tetragonal CoPt2Ni9 in P4/mmm by PET-OMat-S (machine-learned potential) => bulk modulus 203 GPa
SiGe in Cm by PET-OMAD-S (machine-learned potential) => bulk modulus 76 GPa
CoAgCu4 in Cm by PET-OMat-S (machine-learned potential) => bulk modulus 133 GPa
rhombohedral LiAlTe2 in R-3m by DFT (PBE) => bulk modulus 37 GPa
GeSiO4 in Cmmm by SevenNet-l3i5 (machine-learned potential) => bulk modulus 241 GPa
cubic La3Pb in Pm-3m by PET-OMat-S (machine-learned potential) => bulk modulus 40 GPa
tetragonal Ag3Cl2Br in I4/mmm by GFN1-xTB (tight binding) => bulk modulus 58 GPa
CdPbSe2 in P4/mmm by PET-OMat-S (machine-learned potential) => bulk modulus 48 GPa
rhombohedral Zr2CO in R-3m by SevenNet-l3i5 (machine-learned potential) => bulk modulus 200 GPa
InGa2As3 in P63mc by PET-OMat-S+D3(BJ) (machine-learned potential) => bulk modulus 60 GPa
B2 ScCu by DFT (PBEsol) => bulk modulus 99 GPa
MgCu2SnSe4 in C2/m by PET-OMAD-S (machine-learned potential) (remark: doubtful: it relaxed to a cell whose proportions differ from the given one's by over 8%) => bulk modulus 74 GPa
trigonal Al4TeSe2S in P3m1, constrained to the Ga4TeSe2S lattice by MACE-MPA-0+D3(BJ) (machine-learned potential) => bulk modulus 25 GPa
lonsdaleite (C) in P63/mmc by MACE-MPA-0 (machine-learned potential) => bulk modulus 413 GPa [expt.: C (diamond, Fd-3m): bulk modulus 442 GPa (ultrasonic measurement)]
rhombohedral ordered Mg0.5Zn0.5O in R-3m by DFT-LDA => bulk modulus 192 GPa
hexagonal HfTi5O6 in P-6 by PET-OMat-S (machine-learned potential) => bulk modulus 215 GPa
trigonal ordered MoSe0.5Te1.5 in P3m1 by rVV10 => bulk modulus 42 GPa
hexagonal NbMoN2 in P63/mmc by PET-OMAD-S (machine-learned potential) => bulk modulus 318 GPa
tetragonal HfSiO in P4/nmm by PBE+D3(BJ) => bulk modulus 189 GPa
cubic TiNiAl2 in Fm-3m by r2SCAN meta-GGA (remark: doubtful) => bulk modulus 131 GPa
PbGe7 in P3m1 by PET-OMat-S (machine-learned potential) => bulk modulus 48 GPa
rhombohedral Li2MnV3O8 in R3m by PET-OMat-S (machine-learned potential) => bulk modulus 113 GPa
orthorhombic In3PAs2 in Imm2 by DFT (PBE) => bulk modulus 52 GPa
tetragonal Al2PN in P-4m2 by DFT (PBE) => bulk modulus 118 GPa
orthorhombic NbVN2 in Pmm2 by MACE-MPA-0 (machine-learned potential) => bulk modulus 314 GPa
trigonal Cd3HgZn2Se6 in P3m1 by PET-MAD-S 1.6+D3(BJ) (machine-learned potential) => bulk modulus 53 GPa
Fe2PtNi5 in Cmmm by MACE-MPA-0 (machine-learned potential) => bulk modulus 215 GPa
Cr3Si-type Mo3Si by DFT (PBEsol) => bulk modulus 268 GPa
trigonal CaMg2Sb2 in P-3m1 by PBEsol+D3(BJ)-ATM => bulk modulus 47 GPa
ScSi2TaO8 in I-4m2 by DFT-LDA => bulk modulus 247 GPa
TiCo2Ta in P4/mmm by MACE-MPA-0 (machine-learned potential) (remark: not the ground state) => bulk modulus 190 GPa
TlSbO2 in P4mm by MACE-MPA-0+D3(BJ) (machine-learned potential) => bulk modulus 22 GPa